## LaTe3, ultrathin sheet, +1% in-plane biaxial strain
DFT-PBEsol results
vacuum work function: 5.27 eV

## HfSSe (R3m, no. 160), ε_[1-100] = -2.4%, uniaxial
r2SCAN+D3(BJ) results
mean transverse strain ε_trans: 0.590 %

## ZnSiN2 (R3m, no. 160)
PBE+D3 results
directional harmonic mean hole mass ⟨1/m_h*⟩⁻¹: 0.591 m₀

## InAl2Sb3 (P3m1, no. 156)
PBE+D3 results
cell volume per atom: 31.4 A^3/atom

## GeSe, sheet
revTPSS results
directional harmonic mean hole mass ⟨1/m_h*⟩⁻¹: 0.114 m₀

## spinel HgCr2S4
DFT-r2SCAN results
calculated band gap: 0.23 eV
experimental value: optical gap 1.4 eV (optical absorption edge)

## Ge2SiN4 (Cc, no. 9), ε_[010] = -3%, uniaxial
DFT-PBEsol results
remark: doubtful
directional harmonic mean hole mass ⟨1/m_h*⟩⁻¹: 1.309 m₀

## TaVC2 (P-6m2), on the lattice of TaNbC2
RPBE results
density of electronic states g(E) within roughly 0.2 eV on either side of the Fermi level: 0.582 states/eV per atom
avg. Fermi velocity v_F: 2.846 10⁵ m/s

## TiNbMo2 (C2/m, no. 12)
PET-OMat-S (machine-learned potential) results
wavenumber of the lowest-lying optical phonon at the Brillouin zone centre (negative if imaginary): 151.2 cm-1

## AgInSeS (I212121, no. 24)
PBEsol+D3 results
remark: doubtful: the gap is so narrow that the bands may be crossed or inverted
calculated band gap: 0.10 eV

## alpha-Co (P63/mmc, no. 194)
DFT-PBEsol results
volumetric mass density: 9.467 g/cm³
average nearest-neighbor distance ⟨d_NN⟩: 2.435 Å
unit-cell parameter a: 2.455 Å
c lattice constant: 3.961 Å
mean Co-site bond distance (CN = 12): 2.445 Å
experimental value: density 8.7 g/cm³ (α, hcp), a = 2.51 Å (hcp, 298 K)

## Ti2NbW3Al10 (P4mm, no. 99), (110) biaxial strain, ε_∥ = +3%, ε_⊥ = 0
PET-OMAD-S (machine-learned potential) results
E_strain: 27.78 meV/atom
average in-plane stress (σ_xx + σ_yy)/2 (tensile > 0): 9.017 GPa